r²SCAN gives orthorhombic Pb3CdTe4 in Imma, orthorhombic (under biaxial strain of -0.8% in the (100) plane) a maximum first-shell Pb–neighbour separation r_max of 3.355 Å and a perpendicular strain ε⊥ along the (100) normal of 0.149 %.
PBE+U gives NiAl3O6 in Pc a mean atomic volume of 9.0 Å³/atom.
rev-vdW-DF2 predicts that orthorhombic Sr2BiTaO6 in Pmm2, orthorhombic has a ρ_calc of 6.520 g/cm^3, a mean nearest-neighbour distance of 2.103 Å, a lattice parameter a of 3.985 Å, a lattice constant b of 7.764 Å, a cell parameter along the c axis of 5.443 Å and an average of the 6 shortest interatomic distances from the Sr site of 2.697 Å.
PET-OMat-S (machine-learned potential) predicts that trigonal Al2NP in P3m1, trigonal (under biaxial strain of -4.5% in the (0001) plane) has a mean atomic volume of 14.3 Å³/atom.
rSCAN predicts that hexagonal tungsten disulfide (WS2) in P6_3/mmc, hexagonal (+2.4% biaxial (0001) strain at constant perpendicular cell length) has a theoretical Eg^dir of 1.641 eV. In the lab, unstrained WS2 (P63/mmc) shows a smallest direct gap of 1.97 eV (spectroscopic ellipsometry).
PBE+D3(BJ) predicts that AlB5N3P3 in Amm2 has a mean atomic volume of 11.8 Å³/atom.
PBE predicts that a sheet of SbVSe4 has a vacuum work function of 5.30 eV.
EAM (force field) gives rhombohedral Pd2Pt3 in R-3m, rhombohedral a bulk modulus B of 270 GPa.
PET-OMAD-S (machine-learned potential) gives rhombohedral ScAlBi2 in R-3m, rhombohedral a mean atomic volume of 26.0 Å³/atom.
revPBE gives tetragonal ScSnSe2I in I-4m2, tetragonal ([001] axis strained uniaxially by +3%) an E(ε) − E(0) of 4.860 meV per atom and an axial stress under uniaxial loading (tensile positive) of 1.493 GPa.
r²SCAN gives fluorite-type nickel disilicide (under biaxial strain of +1.5% in the (001) plane) a D(E) averaged from about 0.2 eV below to about 0.2 eV above EF of 0.273 states/eV per atom, a mean magnitude of the group velocity on the Fermi surface of 6.706 10⁵ m/s, an E(ε) − E(0) of 2.587 meV per atom and a mean biaxial stress (tension positive) of 1.946 GPa.
HSE06 gives trigonal CrMoCN in P3m1, trigonal (under biaxial strain of -1% in the (0001) plane) a maximum atom-resolved spin moment of 1.477 μB.